First-principles data

r²SCAN predicts that YTe3 in Cmcm has a cohesive energy of 3.79 eV/atom. r²SCAN+D3 gives fluorite CdF2 in Fm-3m (remark: of the electrons alone, at long wavelengths) a n of 1.63 and a birefringence of 0.000. In experiments on it, the refractive index is 1.5726 (at 632.8 nm). revTPSS gives Mn2Ta in P63/mmc, No. 194 an average volume per atom of 12.9 Å³ per atom. Measurements on it find a volume of 13.26 Å³/atom (diffraction). r²SCAN0 predicts that C40 tantalum disilicide has a net magnetization of 0.00 μB per atom. B3LYP predicts that c-Zr3N4 in I-43d has a calculated minimum direct band gap of 2.16 eV. Measurements on it find a band gap of 1.6 eV (cubic (c-Zr3N4)). optB88-vdW gives SnVRh2 in I4/mmm, No. 139 an average volume per atom of 15.4 Å³ per atom. Experimentally, it has a volume of 15.04 Å³/atom (diffraction). BEEF-vdW predicts that yttrium gallium garnet (YGG) has a ΔH_f of -2.55 eV/atom. r²SCAN+rVV10 predicts that RbAuCl4 (rubidium tetrachloroaurate(III)) in C2/c, No. 15 has an a of 12.205 Å, a unit cell dimension b of 5.757 Å, a c lattice constant of 9.778 Å and a lattice parameter β of 100.93 deg. As measured, RbAuCl4 (C2/c) has b = 5.902 Å (crystal structure determination, on the paper's own axes).